Compound  Symmetry  System  Functional  Net moment [μB/atom]  expt.
tetragonal perovskite RuSrO$_3$  I4/mcm, no. 140  -1.2% uniaxial strain along [110]  DFT (LDA)  0.20  unstrained RuSrO3 (orthorhombic perovskite, Pnma): saturation moment per atom 0.28 μB
Co3Sn2S2  R-3m  +1% biaxial strain in the (0001) plane, other dimensions held  DFT-PBEsol  0.14  unstrained Co3Sn2S2 (shandite, R-3m): saturation moment per atom 0.1329 μB (magnetometry)
FePd  P4/mmm, no. 123  on the lattice of NiFe  DFT-PBE  1.50  unstrained Fe0.5Pd0.5 (alloy, Fm-3m): saturation moment per atom 1.604 μB
FeLiPO$_4$  Pnma, no. 62  -1% biaxial strain in the (001) plane  LAK  0.57  unstrained FeLiPO4 (orthorhombic olivine, Pnma): saturation moment per atom 0.6286 μB (single crystal, in a saturating field, 5 K, pulsed-field magnetization)
Cr$_4$InTlO$_9$  C2/m, no. 12  -  DFT-r2SCAN  0.73  -
ReCl6  R-3  at 2 GPa  DFT (LDA)  0.00  -
NiFe$_3$  Pm$\bar{3}$m, no. 221  on the lattice of Fe3Pt  DFT-PBE  2.15  -
Cr$_2$IBr$_5$  -  2D form, -1% biaxial strain in its plane  DFT-PBEsol  0.75  -